| formula | space group | system | method | remark | result |
|---|---|---|---|---|---|
| W₂Co₂₁B₆ (tungsten cobalt boride) | Fm3̄m | - | DFT (r2SCAN) | - | net moment 0.85 μB/atom |
| intermetallic Co₂GaSn (110) | Fm3̄m | - | the study of adsorption in BEEF-vdW (on RPBE's structures) | - | spread of the adsorption energy of O over BEEF-vdW's ensemble 0.30 eV |
| ScAuGe (scandium gold germanide) | P6₃mc | - | DFT (PBEsol) | - | energy of formation -0.80 eV/atom |
| HoIn | Pm-3m | (110) surface | DFT (PBEsol) | - | surface energy 1.04 J/m2 |
| VNi | I41/amd | (111) surface | DFT (r2SCAN) | - | surface energy 2.62 J/m2 |
| ordered GeTe₀.₂Se₀.₈ | C2/m | - | G₀W₀@r2SCAN (with r2SCAN's spin-orbit coupling added) | - | calculated least direct gap by G0W0 with spin-orbit coupling 0.14 eV; calculated excess of the least direct gap over the band gap by G0W0 with spin-orbit coupling 0.00 eV |
| intermetallic Zr₄CoAg | P4/mcc | - | DFT (r2SCAN) | - | energy of formation -0.09 eV/atom |
| Gd3NCl6 | P-1 | - | an estimate of Ce³⁺'s light (PBEsol ΔSCF and a learned potential's force constants, scaled to measurement) | - | estimated energy of Ce³⁺'s 5d-4f emission 2.97 eV |
| Ba₂CoSi₂O₇ | P4̄2₁m | - | hybrid DFT (HSE06) | - | calculated least direct gap 4.73 eV |
| ordered CdTe₀.₂₅Se₀.₅S₀.₂₅ | I4̄2m | - | HSE06+D3 | - | calculated band gap 1.63 eV |
| YReB₄ (yttrium rhenium boride) | Pbam | (010)-oriented surface | r2SCAN+rVV10 | - | surface energy 2.91 J/m2 |
| CaPd₅Ge₂ (calcium palladium germanide) | Immm | (103)-oriented surface | DFT (r2SCAN) | on (103), with the saddle 0.58 eV below the gas | barrier to splitting gaseous H2S in r2SCAN 0.00 eV |
| LaNi₂Si₂ (lanthanum nickel silicide) | I4/mmm | (103)-oriented surface | RPBE | - | adsorption energy of H by RPBE -0.36 eV; adsorption energy of CO by RPBE -1.19 eV; adsorption energy of H less that of CO by RPBE 0.83 eV |
| Gd₆WO₁₂ (gadolinium tungsten oxide) | R3̄ | (0001)-oriented surface | DFT (r2SCAN) | with the H2O split | adsorption energy of H2O on a metal or metalloid ion -1.46 eV; adsorption energy of H2O on a metal or metalloid ion less that of NH3 -0.72 eV |
| LiMgNbO4 | P4322 | - | DFT (r2SCAN) | - | shear modulus 51 GPa; Young's modulus 134 GPa |
| BaBi₄O₉ (barium bismuth oxide) | Cmc2₁ | - | DFT (r2SCAN) | - | energy of formation -1.38 eV/atom |
| Ti₃RhC₂ (titanium rhodium carbide) | P6₃/mmc | (101̄0)-oriented surface | DFT (r2SCAN) | - | work function 4.25 eV |
| chalcopyrite ZnSnP₂ (001) | - | - | DFT (r2SCAN) | - | surface energy 0.86 J/m2 |
| intermetallic ZrCoCu (010) | Imma | - | DFT (r2SCAN) | - | work function 4.15 eV |
| ordered Mg₀.₅Cd₀.₂₅Zn₀.₂₅Se | I4̄2m | - | r2SCAN+rVV10 | - | density 4.39 g/cm³; energy above competing phases 20 meV/atom; cohesive energy 3.29 eV/atom |
| B2 LaZn | - | - | DFT (r2SCAN) | - | density 6.42 g/cm³; energy above competing phases -10 meV/atom; cohesive energy 3.03 eV/atom; states at Fermi level 0.98 per eV per atom |
| KHg(NO₃)Cl₂ (0001) | P6₃/mmc | - | r2SCAN+rVV10 | - | semilocal ionisation energy 6.80 eV; semilocal electron affinity 2.95 eV |
| ordered MgSe₀.₇₅S₀.₂₅ | R3m | Ag substitutional on Mg | the study of a defect (r2SCAN+rVV10, against HSE06's band edges, with one trapped carrier's self-interaction removed) | - | defect's formation energy in mid-gap, under the growth that favours it 0.55 eV |
| HfPd2 | I4/mmm | (112) surface | DFT (r2SCAN) | - | work function 3.99 eV |